Calculated properties

compound	symmetry	method	result	experiment
tetragonal AISe	-	B3LYP	lattice constant a 6.279 Å; lattice constant c 12.107 Å	a = 6.102, c = 11.69 Å (chalcopyrite, 298 K)
Ba6Ge25 (barium germanide)	P4132, cubic	r²SCAN+D4	lattice constant a 14.604 Å	a = 14.563 Å (298 K, XRD)
Pb3Bi2S6	Cmcm	OFR2	lattice constant a 4.073 Å; lattice constant b 13.374 Å; lattice constant c 20.609 Å	a = 4.09, b = 13.58, c = 20.51 Å (diffraction, on the paper's own axes)
wurtz-stannite GaCd2AgS4	-	r²SCAN+D4	lattice constant a 8.140 Å; lattice constant b 6.896 Å; lattice constant c 6.605 Å	a = 8.139, b = 6.939, c = 6.601 Å (293 K, diffraction, on the paper's own axes)